Simulation summary

r²SCAN run on rhombohedral K4Li3Tl2Ga3F18 (#166) finished: theoretical electronic band gap = 5.55 eV
r²SCAN run on KTeF5 (P4/nmm) finished: compression modulus = 15 GPa
r²SCAN+rVV10 run on rhombohedral CsKSn2O3 (#166) finished: volume = 23.2 Å³ per atom
HSE run on monoclinic AgGaSi3H2Br2Cl (#12) finished: theoretical minimum vertical gap between the valence and conduction bands = 2.21 eV
r²SCAN run on (10-11) HP-bismuth sesquioxide surface finished: surface formation energy = 0.42 J m⁻²
a learned potential, harmonic, on a structure that the potential relaxed and DFT didn't run on trigonal Zr30BeIn4CBi18 (#157), element: C finished: MLIP-predicted lowest ω_opt(Γ) (< 0 if imaginary) = 41 1/cm, ω_max(Γ) (MLIP, no LO-TO splitting) = 489 1/cm, lowest cell-doubling zone-boundary phonon frequency (MLIP, imaginary modes shown as negative) = 22 1/cm, frequency of the most unstable phonon mode with a machine-learned interatomic potential (negative, or 0 if all modes are stable) = 0 1/cm, MLIP maximum phonon frequency = 489 1/cm, ⟨ω_ph⟩ (ML potential) = 146 1/cm
r²SCAN run on (100) orthorhombic WNiPt surface (#62), NSP calculation finished: work function Φ = 4.70 eV
r²SCAN run on cubic NiSn2 (#225) finished: volume = 20.1 Å³ per atom
HSE run on ScHfO3(OH) (P21/c) finished: theoretical electronic band gap = 5.57 eV
GGA-PBEsol run on Zr2SbN2 (P-3m1) finished: E_form = -1.37 eV/atom
r²SCAN run on monoclinic K2Ta5N8 (#10) finished: mass density = 9.59 g/cm³, formation energy with respect to competing phases = 118 meV per atom, cohesive energy (E_coh) = 6.41 eV/atom, electronic DOS g(E_F) = 0.25 per eV per atom
r²SCAN run on orthorhombic Al2SnO5 (#63) finished: volume = 10.9 Å³ per atom
r²SCAN+rVV10 run on trigonal K2TeO3 (potassium tellurate(IV)) (#147) finished: volume = 19.5 Å³ per atom; vs measured: volume 20.11 Å³/atom (diffraction)
r²SCAN+rVV10 run on monoclinic K4O(SO4) (#11) finished: E_form = -1.77 eV/atom
r²SCAN run on cubic TaIrGe (#216) finished: elastic shear modulus = 85 GPa, Young's modulus E = 227 GPa
r²SCAN run on (110) orthorhombic TiCr2B4 surface (#71) finished: work function Φ = 4.64 eV
r²SCAN run on hexagonal Zr3SiC2 (#194) finished: theoretical electronic band gap = 0.00 eV
r²SCAN+rVV10 run on Rb2CuNbTe4 (C2) finished: elastic shear modulus = 7 GPa, Young's modulus E = 19 GPa
r²SCAN run on tetragonal Zn5Al8 (#87) finished: elastic shear modulus = 31 GPa, Young's modulus E = 84 GPa
HSE run on monoclinic Sc2Ti2N5H (#5) finished: volume = 10.3 Å³ per atom
HSE run on Hf3Zr3W4N6S8Br4F2 (R3) finished: theoretical electronic band gap = 2.02 eV
r²SCAN run on cubic LiCa3SiS3 (#217) finished: mass density = 2.36 g/cm³, formation energy with respect to competing phases = 81 meV per atom, cohesive energy (E_coh) = 4.49 eV/atom
r²SCAN run on (11-2) monoclinic Th2ZrO6 surface (#15) finished: surface formation energy = 0.88 J m⁻²
r²SCAN run on Ag3Ta4O12 (Im-3) (remark: the magnetic order is undecided) finished: total magnetic moment per atom = 0.05 μB/atom